DFT results

BaZrS₃ in Cmmm by DFT (LDA) → computed smallest direct gap 0.524 eV; vs experiment: BaZrS3 (orthorhombic perovskite, Pnma): band gap 1.96 eV (single crystal, 80 K, photoluminescence)